Crystal & Space group & System & Functional & Volume per atom [Å^3/atom] & measured \\
\hline
hcp Ta & #194 & - & PBEsol & 18.1 & Ta (P-421m): volume = 18.44 Å³/atom (295 K, diffraction) \\
Na$_{3}$VTe$_{4}$ & #217 & - & PBEsol & 29.3 & - \\
Au4CuBi4 & I-42m & - & PBEsol & 23.5 & - \\
W$_{2}$NiAg & #25 & at 4 GPa & r2SCAN & 14.5 & - \\
Hf4N3 & C2/m & -3% biaxial strain in the (001) plane & r2SCAN+D3(BJ)-ATM & 12.7 & - \\
Ca$_{6}$Fe$_{2}$O & #225 & - & PET-OMat-S (machine-learned potential) & 28.2 & - \\
TiSe & Pnma & -0.8% uniaxial strain along [001] & PBEsol & 16.8 & unstrained TiSe (Pnma): volume = 17.56 Å³/atom (diffraction) \\
Ca$_{3}$NbAu$_{4}$ & #123 & - & PBEsol & 21.2 & - \\
triclinic Mg$_{2}$V$_{2}$O$_{7}$ & - & - & PBEsol & 12.1 & volume = 12.13 Å³/atom (diffraction) \\
LuFe$_{2}$O$_{4}$ & #166 & - & rev-vdW-DF2 & 12.2 & volume = 12.34 Å³/atom (diffraction) \\
Ga$_{5}$AlSb$_{4}$As$_{2}$ & #8 & - & LDA & 26.2 & - \\
CsCoCl$_{3}$ & #194 & ε$_{biax}$ = +2.25% in the (0001) plane & r2SCAN & 28.2 & unstrained CsCoCl3 (P63/mmc): volume = 27.09 Å³/atom (diffraction) \\
MgHg$_{2}$ZnTe$_{4}$ & #160 & R3m ordering, 40% unlike pairs & PBEsol & 32.6 & - \\
Al$_{2}$TaC$_{2}$ & #44 & - & PET-OMAD-S (machine-learned potential) & 11.8 & - \\
Mg2PtAl & P63/mmc & - & OFR2 & 17.4 & - \\
SrPtPb & P213 & -1.5% biaxial strain in the (001) plane & PET-OMAD-S (machine-learned potential) & 28.9 & - \\
Si$_{3}$CSe$_{8}$ & #5 & - & vdW-DF2 & 31.5 & - \\
rock-salt InSb & #225 & - & SevenNet-0 (machine-learned potential) & 28.9 & InSb (F-43m): volume = 34.12 Å³/atom (diffraction) \\
AgGa$_{6}$Sn & #65 & atomic ordering with P4/mmm symmetry & MACE-MPA-0 (machine-learned potential) & 20.0 & - \\
Na$_{3}$Cu$_{3}$P$_{2}$S$_{8}$ & #1 & - & r2SCAN & 20.2 & - \\
Zr$_{4}$SiN$_{5}$ & #166 & at 4 GPa & CHGNet 0.3.0 (machine-learned potential) & 11.2 & - \\
As$_{5}$P$_{3}$ & #1 & P1 ordering, 42% unlike pairs & PET-OMAD-S+D3(BJ) (machine-learned potential) & 18.9 & - \\
WTiSn$_{2}$Se$_{8}$ & #12 & ε$_{biax}$ = +0.5% in the (001) plane & MACE-MPA-0 (machine-learned potential) & 26.1 & - \\
NiAg$_{2}$CuO$_{4}$ & #10 & - & PET-OMat-S (machine-learned potential) & 12.1 & - \\